{"formula": "C12H38CuN16O12", "sg": "P-1", "xc": "r2SCAN+rVV10 shifted to the HSE06 gap", "onset of direct absorption at 1 per μm [eV]": 3.60, "calculated onset above band gap [eV]": 0.21, "onset of direct absorption at 10 per μm [eV]": 4.70, "direct absorption at 589 nm [per μm]": 0.00, "efficiency of an ideal solar cell 0.5 μm thick by direct absorption [%]": 0.8}
{"formula": "Sr6ZnAl2", "sg": "Immm", "xc": "DFT-r2SCAN", "volume [Å³ per atom]": 39.7}
{"formula": "La2NiSn", "sg": "Pnma", "xc": "DFT-r2SCAN", "electrons per atom (filled shells, Sn 5s)": 1.4, "band centre from the Fermi level (filled shells, Sn 5s) [eV]": -7.07, "electrons per atom (filled shells, Sn 5p)": 3.1, "band centre from the Fermi level (filled shells, Sn 5p) [eV]": -1.63}
{"formula": "Ca8Pd2Bi", "sg": "C2/m", "xc": "DFT-r2SCAN", "mean Bader basin volume (Ca) [Å³]": 19.7, "mean Bader basin volume (Pd) [Å³]": 62.0, "mean Bader basin volume (Bi) [Å³]": 67.8}
{"formula": "Sr2Pd5Pt5", "sg": "Pmmm", "xc": "DFT-r2SCAN", "elastic constant (C44) [GPa]": 60.6, "elastic constant (C55) [GPa]": 59.8, "elastic constant (C66) [GPa]": 66.1}
{"formula": "Pd5AuTe", "sg": "P4/mmm", "xc": "DFT-r2SCAN", "volume [Å³ per atom]": 17.2}
{"formula": "Sc6GeC2S3", "sg": "C2/m", "xc": "DFT-r2SCAN", "elastic constant (C44) [GPa]": 96.2, "elastic constant (C55) [GPa]": 76.9, "elastic constant (C66) [GPa]": 71.4, "elastic constant (C15) [GPa]": 5.2, "elastic constant (C25) [GPa]": -0.4, "elastic constant (C35) [GPa]": -1.2}
{"formula": "C4H8Cl2CoO2", "sg": "C2/c", "xc": "r2SCAN+rVV10", "mean spins with what they induce (Co) [μB]": 3}
{"formula": "C14H14N4O2", "sg": "P-1", "xc": "r2SCAN+rVV10 shifted to the HSE06 gap", "refractive index at 589 nm (at 37° from b)": 1.68, "refractive index at 589 nm (at 28° from a)": 1.79, "refractive index at 589 nm (at 38° from c)": 1.94}
{"formula": "NaOs2O2Cl6", "sg": "Immm", "xc": "r2SCAN+rVV10", "volume [Å³ per atom]": 19.9}
{"formula": "Ni6Cu2Al", "sg": "P42/mnm", "xc": "DFT-r2SCAN", "calculated band gap [eV]": 0.00}
{"formula": "C3H4KN3O4", "sg": "C2/m", "xc": "r2SCAN+rVV10", "electrons per atom (filled shells, N 2p)": 4.0, "band centre from the valence band top (filled shells, N 2p) [eV]": -4.65, "electrons per atom (filled shells, H 1s)": 0.4, "band centre from the valence band top (filled shells, H 1s) [eV]": -7.04}
{"formula": "VO(SO4)·5H2O", "sg": "Pmn21", "xc": "r2SCAN+U+rVV10", "volume [Å³ per atom]": 9.0, "measured": "volume 9.50 Å³/atom (diffraction)"}
{"formula": "SrLaGaGe", "sg": "Amm2", "xc": "DFT-r2SCAN", "quadrupole coupling size (La) [MHz]": 21.0, "highest NQR line (La) [MHz]": 4.45, "field gradient Vzz (Ga) [×10²¹ V/m²]": 6.67, "field gradient's asymmetry (Ga)": 0.97, "quadrupole coupling size (Ga) [MHz]": 27.6, "highest NQR line (Ga) [MHz]": 15.8}
{"formula": "SrNi2P3", "sg": "P21/c", "xc": "DFT-r2SCAN", "nearest neighbours (Ni–P) [Å]": 2.16, "nearest neighbours (Sr–P) [Å]": 3.01}
{"formula": "NiGaS2", "sg": "P-4m2", "xc": "DFT-r2SCAN", "volume [Å³ per atom]": 17.9}